DFT results

formula	space group	system	theory	remark	highest optical phonon frequency at Γ [cm⁻¹]	expt.
wurtzite InP	No. 186	-	rSCAN	without LO-TO splitting	331	InP (zinc blende, F-43m): highest zone-centre phonon = 305 cm⁻¹ (single crystal, 300 K, Raman scattering)
TaCu₃As₂I₂	No. 35	at p = 3 GPa	PET-MAD-S 1.6 (machine-learned potential)	without LO-TO splitting	285	-